compound; symmetry; system; lab value; functional; remark; result
2H-chromium diselenide; -; -1% equibiaxial strain in (0001); -; rev-vdW-DF2; -; "a 3.163 Å; c lattice constant 12.82 Å; ρ_calc 6.277 g/cm3; avg. NN distance rNN 2.416 Å; shortest Cr nearest-neighbour distance 2.416 Å; largest Cr–ligand distance in the first coordination shell 2.416 Å"
Al3Cu; C2/m, #12; -; -; r2SCAN meta-GGA; -; "vt (polycrystal) 3.343 km s⁻¹; θD from the mean sound velocity 454.6 K"
MoTaS2Te2; P-6m2; -; -; PBE+D3(BJ); -; electronic density of states near the Fermi level (within about 0.2 eV) 0.592 states/eV per atom
IrMgBa2O6; Fm-3m, #225; at a pressure of 20 GPa; -; PET-OMat-S (machine-learned potential); not the ground state; volume 12 Å³/atom
ZnCuS2; Pmc21, #26; -; -; PBE+D3; -; electronic density of states near the Fermi level (within about 0.2 eV) 0.667 states/eV per atom
Al2GaP3; P3m1, #156; in the unit cell of GaAl2As3; -; GLLB-SC; -; harmonic average of the effective mass of holes over crystal directions 0.282 mₑ
PdPt3Ti4Si8; Pm, #6; -; -; PET-OMat-S (machine-learned potential); -; softest optical mode frequency at q = 0 (negative if unstable) 56.26 cm⁻¹
phenacite-type germanium(IV) nitride; -; -; -; LAK; -; volume 13 Å³/atom
beta′-AgMg; -; +1.5% equibiaxial strain in (111); -; DFT (PBEsol); without LO-TO splitting; top zone-centre optical mode 212 cm⁻¹
CoNiBr4; -; sheet; -; LDA+U; -; magnetic moment per atom 0.8 μB per atom
MoW2VS8; P3m1, #156; at a pressure of 1.5 GPa; -; PBE+D3(BJ); -; ΔV/V0 -2.635 %
lithium hydroxide; P4/nmm, #129; under biaxial strain of +2% in the (001) plane, other dimensions fixed; -; r2SCAN+D4; -; electron band mass 0.66 mₑ
InCdScO4; R3m, #160; -; -; DFT (PBEsol); -; "a 3.492 Å; c lattice constant 27.33 Å; ρ_calc 5.803 g/cm3; avg. NN distance rNN 2.108 Å; shortest O nearest-neighbour distance 2.036 Å; largest O–ligand distance in the first coordination shell 2.255 Å"
K2NaInAs2; Ibam; -; volume 29.26 Å³/atom (diffraction); DFT (PBEsol); -; volume 29 Å³/atom
SnGe2SiO8; Imm2, #44; -; -; DFT (PBEsol); -; largest Si–ligand distance in the first coordination shell 1.848 Å
Cd2SSe; P4/mmm; at 2 GPa; -; DFT-LDA; doubtful; electronic density of states near the Fermi level (within about 0.2 eV) 0.157 states/eV per atom
cobalt monophosphide; Fm-3m, #225; -; CoP (MnP type, Pnma): formation enthalpy -125.5 kJ/mol (from red phosphorus); r2SCAN meta-GGA; -; formation energy 0.0 eV per atom
MoTaSeSTe2; P3m1, #156; -; -; r2SCAN meta-GGA; -; calculated band-gap energy 0.0 eV
PtMoSe4; P-6m2, #187; -; -; r2SCAN meta-GGA; -; calculated band-gap energy 0.0 eV
InMn7O12; C2/m; -; -; r2SCAN meta-GGA; -; magnetic moment per atom 1.4 μB per atom
ZrCe2Se6; P-3m1, #164; -; -; SevenNet-0 (machine-learned potential); doubtful: it relaxed to a cell whose proportions differ from the given one's by over 8%; "GH 15.39 GPa; aggregate Young's modulus Y (VRH) 42.37 GPa; elastic constant C11 85.39 GPa; elastic constant C12 51.28 GPa; elastic constant C13 49.63 GPa; elastic constant C33 57.91 GPa"
ZnCdO2; P-4m2, #115; -; -; PW91; without LO-TO splitting; top zone-centre optical mode 476 cm⁻¹
Re4S3Se4Te; Cm, #8; -; -; PBE+D3(BJ); -; formation energy -0.3 eV per atom
silver(I) nitrate; R3m, #160; -; AgNO3 (Pbca): volume 12.97 Å³/atom (diffraction); DFT (PBEsol); -; volume 12 Å³/atom
Zn3HgS2Se2; Amm2, #38; +1% equibiaxial strain in (010); -; WC; -; "harmonic average of the effective mass of holes over crystal directions 0.207 mₑ; energy relative to the unstrained structure 1.560 meV/atom; avg. in-plane stress (+ = tension) 1.045 GPa"
In4S3Te3; C2/m, #12; -; -; r2SCAN+rVV10; -; volume 28 Å³/atom
TaScBO; P-6m2, #187; -; -; DFT (PBEsol); -; formation energy -1.3 eV per atom
W2NbTaS4Se4; P-6m2, #187; +1.6% equibiaxial strain in (0001); -; LDA (VWN); doubtful: it includes the strain energy of another functional's geometry; energy relative to the unstrained structure 15.72 meV/atom
CdSnSSe; Pmm2, #25; -; -; PW91; -; calculated band-gap energy 0.4 eV
Pb2AlNbO6; Pmm2; -; -; SevenNet-l3i5 (machine-learned potential); -; formation energy -2.1 eV per atom
Li3AlGa2S3Se3; Cm; -; -; rVV10; -; volume 18 Å³/atom
MgB2ZrO6; R-3, #148; -; -; MACE-MPA-0 (machine-learned potential); -; elastic constant C44 59.66 GPa